monoclinic PtZrSe3Te (Pm, No. 6), +0.75% uniaxial strain parallel to [001] by r²SCAN+rVV10 → lattice constant a 6.145 Å, lattice constant b 3.786 Å, lattice constant c 6.318 Å, density 7.352 g/cm³, mean distance to the nearest neighbour 2.587 Å, shortest distance from Pt to its first shell of neighbours 2.530 Å
Bi2RuFeO6 (P4/mmm), at 5 GPa by r2SCAN → lattice constant a 5.534 Å, lattice constant c 3.873 Å, density 9.391 g/cm³, mean distance to the nearest neighbour 2.107 Å, shortest distance from Bi to its first shell of neighbours 2.753 Å, longest distance from Bi to its first shell of neighbours 2.767 Å
tetragonal Ca2HfTiO6 (I4/m, No. 87), pressurized to 3 GPa by HSE06 → lattice constant a 5.453 Å, lattice constant c 7.924 Å, density 5.672 g/cm³, mean distance to the nearest neighbour 2.047 Å, shortest distance from Ti to its first shell of neighbours 1.932 Å, longest distance from Ti to its first shell of neighbours 1.943 Å
Al5As2Sb3 (R-3m), -2% uniaxial strain along [0001] by r2SCAN → lattice constant a 3.869 Å, lattice constant c 48.95 Å, density 5.103 g/cm³, mean distance to the nearest neighbour 2.718 Å, shortest distance from Al to its first shell of neighbours 2.640 Å, longest distance from Al to its first shell of neighbours 2.883 Å
rhombohedral ZnInF6 (R-3, No. 148) by r2SCAN → lattice constant a 5.107 Å, lattice constant c 14.00 Å, density 4.634 g/cm³, mean distance to the nearest neighbour 1.955 Å, shortest distance from In to its first shell of neighbours 2.074 Å, longest distance from In to its first shell of neighbours 2.074 Å
Pt6GeSi2 (Fmmm), +0.8% biaxial strain in the (001) plane by r2SCAN → lattice constant a 5.642 Å, lattice constant b 6.104 Å, lattice constant c 16.75 Å, density 14.96 g/cm³, mean distance to the nearest neighbour 2.495 Å, shortest distance from Si to its first shell of neighbours 2.489 Å
chalcopyrite zinc tin diphosphide, +1% isotropic strain within the (110) plane by HSE06 → lattice constant a 5.679 Å, lattice constant c 11.45 Å, density 4.425 g/cm³, mean distance to the nearest neighbour 2.434 Å, shortest distance from P to its first shell of neighbours 2.405 Å, longest distance from P to its first shell of neighbours 2.527 Å; vs measured: unstrained ZnSnP2 (I-42d): a = 5.65, c = 11.3 Å; unstrained ZnSnP2 (chalcopyrite, I-42d): density = 4.53 g/cm³ (from lattice constants)
monoclinic CsK2Cr3Te6 (C2/m, No. 12), ferromagnetic order by r2SCAN → lattice constant a 7.234 Å, lattice constant b 12.53 Å, lattice constant c 8.549 Å, density 5.062 g/cm³, mean distance to the nearest neighbour 2.975 Å, β of the conventional cell 106.4 °
orthorhombic MgLa2Co2 (Cmmm, No. 65), +2.4% uniaxial strain parallel to [001] by PBEsol → lattice constant a 3.932 Å, lattice constant b 14.12 Å, lattice constant c 4.136 Å, density 6.075 g/cm³, mean distance to the nearest neighbour 2.666 Å, shortest distance from Mg to its first shell of neighbours 3.011 Å
orthorhombic Fe3Co2Pt6Ni (Amm2, No. 38), pressurized to 4.5 GPa by PBEsol → lattice constant a 2.663 Å, lattice constant b 5.338 Å, lattice constant c 21.83 Å, density 16.20 g/cm³, mean distance to the nearest neighbour 2.608 Å, shortest distance from Ni to its first shell of neighbours 2.612 Å
orthorhombic Cu2GaAlSe4 (Aem2, No. 39), +2.4% isotropic strain within the (001) plane by r2SCAN → lattice constant a 8.109 Å, lattice constant b 8.125 Å, lattice constant c 10.79 Å, density 5.041 g/cm³, mean distance to the nearest neighbour 2.397 Å, shortest distance from Ga to its first shell of neighbours 2.408 Å
Ti4Ga2GeC (P-3m1) by r2SCAN → lattice constant a 3.016 Å, lattice constant c 15.32 Å, density 5.718 g/cm³, mean distance to the nearest neighbour 2.511 Å
trigonal Zr2VS4Se2 (P3m1, No. 156) by r²SCAN+D3(BJ) → lattice constant a 3.495 Å, lattice constant c 19.14 Å, density 4.263 g/cm³, mean distance to the nearest neighbour 2.555 Å, shortest distance from Zr to its first shell of neighbours 2.561 Å, longest distance from Zr to its first shell of neighbours 2.564 Å
orthorhombic elemental selenium (Cmme, No. 67) by r²SCAN+D3(BJ) → lattice constant a 4.188 Å, lattice constant b 10.30 Å, lattice constant c 5.505 Å, density 4.420 g/cm³, mean distance to the nearest neighbour 2.158 Å, shortest distance from Se to its first shell of neighbours 2.158 Å; vs measured: Se (grey, P3121): density = 4.8 g/cm³ (298 K)
Ga2Al4P3As3 (Cm) by r2SCAN → lattice constant a 20.46 Å, lattice constant b 3.940 Å, lattice constant c 6.820 Å, density 3.620 g/cm³, mean distance to the nearest neighbour 2.390 Å, β of the conventional cell 109.4 °
SnSi4CGe4 (I-4m2) by r2SCAN → lattice constant a 3.815 Å, lattice constant c 27.43 Å, density 4.439 g/cm³, mean distance to the nearest neighbour 2.313 Å
Ga5Al3P8 (Amm2), -1% uniaxial strain along [001] by HSE06 → lattice constant a 3.877 Å, lattice constant b 15.51 Å, lattice constant c 10.82 Å, density 3.459 g/cm³, mean distance to the nearest neighbour 2.362 Å, shortest distance from Ga to its first shell of neighbours 2.363 Å
monoclinic Cs2ZnSnTeSe3 (Cm, No. 8) by HSE06 → lattice constant a 7.077 Å, lattice constant b 12.83 Å, lattice constant c 7.083 Å, density 4.833 g/cm³, mean distance to the nearest neighbour 2.820 Å, β of the conventional cell 119.5 °
tetragonal LaIrPdSb2 (P4/nmm, No. 129), -4.5% uniaxial strain parallel to [001] by r2SCAN → lattice constant a 4.723 Å, lattice constant c 9.963 Å, density 10.18 g/cm³, mean distance to the nearest neighbour 2.774 Å, shortest distance from Ir to its first shell of neighbours 2.568 Å, longest distance from Ir to its first shell of neighbours 2.615 Å
orthorhombic SnGeCSi5 (P222, No. 16), +3% uniaxial strain parallel to [001] by r2SCAN → lattice constant a 5.225 Å, lattice constant b 5.311 Å, lattice constant c 5.545 Å, density 3.710 g/cm³, mean distance to the nearest neighbour 2.185 Å, shortest distance from Si to its first shell of neighbours 2.035 Å
monoclinic C6H5NS3 (P21/m, No. 11), pressurized to 1 GPa by r²SCAN+D3(BJ) → lattice constant a 7.312 Å, lattice constant b 6.290 Å, lattice constant c 8.474 Å, density 1.734 g/cm³, mean distance to the nearest neighbour 1.281 Å, mean distance from the S site to its first shell of neighbours 1.649 Å
tetragonal InSc4N5 (I4/m, No. 87), +0.75% isotropic strain within the (001) plane by r2SCAN → lattice constant a 7.241 Å, lattice constant c 4.514 Å, density 5.117 g/cm³, mean distance to the nearest neighbour 2.224 Å, shortest distance from In to its first shell of neighbours 2.257 Å, longest distance from In to its first shell of neighbours 2.364 Å
hexagonal Mn3Se4 (P63/m, No. 176), AFM, alternating (0001) planes by r2SCAN → lattice constant a 9.790 Å, lattice constant c 3.832 Å, density 5.020 g/cm³, mean distance to the nearest neighbour 2.579 Å
wolframite indium orthoniobate by HSE06 → lattice constant a 4.846 Å, lattice constant b 5.793 Å, lattice constant c 5.142 Å, density 6.253 g/cm³, mean distance to the nearest neighbour 1.946 Å, β of the conventional cell 91.11 °; vs measured: a = 4.843, b = 5.771, c = 5.149 Å (powder X-ray diffraction at ambient conditions, on the paper's own axes)
monoclinic Na2CoF2Cl2 (C2/m, No. 12), all spins aligned parallel by PBEsol → lattice constant a 11.76 Å, lattice constant b 3.593 Å, lattice constant c 6.363 Å, density 3.038 g/cm³, mean distance to the nearest neighbour 2.174 Å
MgYPd (P-62m) by r2SCAN → lattice constant a 7.431 Å, lattice constant c 4.071 Å, density 5.620 g/cm³, mean distance to the nearest neighbour 2.858 Å, shortest distance from Pd to another atom 2.723 Å
Ba3NiRu2Ir3As6 (F222), +2.4% biaxial strain in the (100) plane by r2SCAN → lattice constant a 5.730 Å, lattice constant b 13.06 Å, lattice constant c 17.67 Å, density 8.532 g/cm³, mean distance to the nearest neighbour 2.635 Å, shortest distance from Ir to its first shell of neighbours 2.434 Å
orthorhombic LiMgIr4Sn4 (Pmm2, No. 25) by r2SCAN → lattice constant a 4.335 Å, lattice constant b 4.420 Å, lattice constant c 9.650 Å, density 11.45 g/cm³, mean distance to the nearest neighbour 2.672 Å, shortest distance from Mg to its first shell of neighbours 2.745 Å
trigonal MoSn3S4Se4 (P3m1, No. 156) by rev-vdW-DF2 → lattice constant a 3.671 Å, lattice constant c 24.06 Å, density 5.300 g/cm³, mean distance to the nearest neighbour 2.613 Å
tetragonal Zr2PdNiCu2In2 (P-4m2, No. 115) by r2SCAN → lattice constant a 4.508 Å, lattice constant c 6.477 Å, density 8.884 g/cm³, mean distance to the nearest neighbour 2.755 Å
orthorhombic Mn3Fe3PdNi (Cmcm, No. 63), pressurized to 4.5 GPa by PBEsol → lattice constant a 7.969 Å, lattice constant b 8.021 Å, lattice constant c 5.799 Å, density 8.914 g/cm³, mean distance to the nearest neighbour 2.438 Å, shortest distance from Ni to its first shell of neighbours 2.406 Å
monoclinic In2TaNbO8 (P2, No. 3) by PBEsol → lattice constant a 4.845 Å, lattice constant b 5.802 Å, lattice constant c 5.159 Å, density 7.232 g/cm³, mean distance to the nearest neighbour 1.961 Å, β of the conventional cell 91.15 °